Sr2SeI2 (P-3m1)
functional: r²SCAN+D3(BJ)
electron effective mass m*: 0.55 m0

Tl2ZnF4 (I4/mmm)
functional: LDA
calculated bandgap energy: 3.26 eV

RuO4 (C2/c), (001)-plane biaxial strain: +2%, cell clamped out of plane
functional: LDA
remark: doubtful
hole eff. mass (directional harmonic avg.): 2.045 m0

NiOF3 (C2/m), [010] axis strained uniaxially by -1.6%
functional: HSE06
magnetic moment: 0.40 μB per atom

Zn2CdS3 (Cmc21)
functional: r²SCAN
volume: 21.3 Å³ per atom

GeFe2O4 (Fd-3m)
functional: LDA
magnetic moment: 1.14 μB per atom

KBaBi (P-62m)
functional: LDA
remark: doubtful: the gap is so narrow that the bands may be crossed or inverted
calculated lowest direct band-gap energy E_dir: 0.126 eV

KRb2Ag3BiSb (R3m)
functional: PBEsol
E_form: -0.25 eV/atom

Pd6MnNiS8 (P2/m), under uniaxial strain of +1% in the [100] direction, other dimensions fixed
functional: HSE06
largest single-site spin moment (m_max): 4.333 μ_B

C10H8Br2Cl2N2Pt (P-1), at 1 GPa
functional: r²SCAN+D3(BJ)
volume: 12.1 Å³ per atom
observed: C10H8Br2Cl2N2Pt (P-1) at ambient pressure: volume = 13.07 Å³/atom (150 K, diffraction)

Cu3AgZn2Si2Te8 (C2), (010) plane strained biaxially by +0.5%
functional: PBEsol
energy at which optical absorption first reaches 10 per micrometre: 1.195 eV
reflectivity at 589 nm: 33.13 %
n at 589 nm: 3.500
extinction coefficient at 589 nm: 0.828
n at 193 nm: 1.414
extinction coefficient at 193 nm: 2.245

AlNi5 (Cmmm)
functional: r²SCAN
magnetic moment: 0.37 μB per atom

AlGaS2Se (Cmc21), (010) plane strained biaxially by -0.8%
functional: rev-vdW-DF2
electron effective mass m*: 0.40 m0

SrPtSn2Ge (I4mm)
functional: r²SCAN+rVV10
density of states N(E) averaged over approximately EF ± 0.2 eV: 0.251 states/eV per atom

SrMgZnF6 (P312), (0001) plane strained biaxially by +0.5%
functional: PBEsol
calculated lowest direct band-gap energy E_dir: 5.335 eV

Mn5FeCo4 (P4/mmm)
functional: r²SCAN
remark: doubtful
density of states N(E) averaged over approximately EF ± 0.2 eV: 0.670 states/eV per atom
spin polarization near the Fermi level: 83.69 %
shear modulus (VRH average): 105.6 GPa
isotropic Young's modulus in the Voigt–Reuss–Hill (VRH) scheme: 262.6 GPa
elastic tensor component C11: 276.2 GPa
elastic tensor component C12: 119.8 GPa